[HSE06] Ca2In (space group I4/mmm) (remark: doubtful): D(E) averaged from about 0.2 eV below to about 0.2 eV above EF = 0.534 states/eV per atom
[r2SCAN] In6GaAs7 (space group R3): computed band gap = 0.17 eV
[HSE06@PBE] Ba2BiTaO6 (space group R-3), -2.4% uniaxial strain along [11-20] (remark: doubtful: the cells may differ in a second way, such as a distortion that only some of them made, so their differences needn't come from the stated change): computed Eg (direct) = 3.583 eV; vs expt.: Ba2BiTaO6 (R-3): band gap 3.2 eV (film, 40 nm, optical absorption)
[LDA (VWN)] 1T-HfTe2 (space group P-3m1), +2.25% shear strain between [1-100] and [11-20]: D(E) averaged from about 0.2 eV below to about 0.2 eV above EF = 0.284 states/eV per atom, mean Fermi speed = 4.308 10⁵ m/s
[PBEsol] Ba2Ag4Sn2SeS5Te2 (space group P1): mh* (harmonic average over directions) = 0.478 m0
[MACE-MPA-0 (machine-learned potential)] In2GaSbAs4 (space group I-42m): shear modulus (VRH average) = 7.57 GPa, Hill-averaged Young's modulus = 21.54 GPa, stiffness matrix element C11 = 57.50 GPa, stiffness matrix element C12 = 43.09 GPa, stiffness matrix element C13 = 41.82 GPa, stiffness matrix element C33 = 49.69 GPa
[TASK] Nb2V2Pt (space group Pm), Pm order with 52% unlike pairs: D(E) averaged from about 0.4 eV below to about 0.4 eV above EF = 0.982 states/eV per atom
[PBEsol] CuGePS (space group R3m), +4.5% shear strain between [0001] and [1-100]: D(E) averaged from about 0.2 eV below to about 0.2 eV above EF = 0.089 states/eV per atom, strain energy Es = 4.528 meV/atom, shear stress = 1.734 GPa
[r2SCAN] InAl2C (space group P63/mmc), at 2 GPa: a-axis length = 3.109 angstrom, length of lattice vector c = 13.84 angstrom, ρ_calc = 5.184 g/cm^3, average nearest-neighbor distance = 2.306 angstrom, shortest center-to-vertex distance in the Al coordination polyhedron = 2.067 angstrom, longest center-to-vertex distance in the Al coordination polyhedron = 2.067 angstrom
[r2SCAN] MgCdHg2Se4 (space group P-1), +2.4% biaxial strain in the (010) plane, other dimensions held: electron effective mass = 0.31 m0
[AM05] CrB-type YSi (space group Cmcm), +2.25% shear strain between [001] and [010]: D(E) averaged from about 0.2 eV below to about 0.2 eV above EF = 0.542 states/eV per atom, mean Fermi speed = 4.223 10⁵ m/s
[HSE06] CaAl2S4 (space group I422), -0.8% uniaxial strain along [100]: computed Eg (direct) = 4.763 eV; vs expt.: unstrained CaAl2S4 (Fddd): band gap 4.83 eV (single crystal, 13 K, optical absorption)
[SevenNet-l3i5 (machine-learned potential)] Sb2Te3 (space group R-3c), -2% uniaxial strain along [1-100]: mean atomic volume = 40.9 Å³ per atom; vs expt.: unstrained Sb2Te3 (R-3m): volume 31.24 Å³/atom (diffraction)
[PET-OMat-S (machine-learned potential)] NbIrPb (space group F-43m): frequency of the lowest Γ-point optical mode (negative values denote imaginary frequencies) = 153.9 cm⁻¹
[PET-OMat-S (machine-learned potential)] CaBe2Ge2-type YIr2Si2, -1.2% uniaxial strain along [001]: mean atomic volume = 16.8 Å³ per atom; vs expt.: unstrained YIr2Si2 (P4/nmm): volume 16.12 Å³/atom (293 K, diffraction)
[MS-PBEl] Hf3Ge2 (space group P4/mbm), at 7.5 GPa: computed band gap = 0.00 eV; vs expt.: Hf3Ge2 (P4/mbm) at ambient pressure: band gap 0 eV (metallic, no gap)
[rVV10] ZrW4Se10 (space group P-3m1), on the lattice of ZrTi4Se10: D(E) averaged from about 0.4 eV below to about 0.4 eV above EF = 0.532 states/eV per atom
[HSE06] HgCu2SbS4 (space group I-42m) (remark: doubtful: it includes the strain energy of another functional's geometry): ΔHf = -0.18 eV per atom
[HSE06] HfTaAl (space group P63/mmc), on the lattice of HfZrAl: bulk elastic modulus = 101 GPa
[PBE0] TiMnIrSn (space group F-43m): computed band gap = 1.97 eV
[optPBE-vdW] ZrS2O6 (space group P-3m1): strong-absorption onset (α = 10 μm⁻¹) = 4.421 eV, optical reflectivity at a wavelength of 589 nm = 11.13 %, index of refraction at 589 nm = 2.002, k (589 nm) = 0.000, index of refraction at 193 nm = 1.623, k (193 nm) = 1.230
[HSE06] CsK2InBr4 (space group I4/mmm): electron effective mass = 0.52 m0
[AM05] beta-SiC, -1% biaxial strain in the (111) plane (remark: without LO-TO splitting): top zone-centre optical mode = 810 cm⁻¹; vs expt.: unstrained SiC (3C (zinc blende), F-43m): highest zone-centre phonon 797.5 cm⁻¹ (292 K, FTIR reflectance)
[PET-MAD-S 1.6 (machine-learned potential)] In5AlAs6 (space group Pm) (remark: without LO-TO splitting): top zone-centre optical mode = 339 cm⁻¹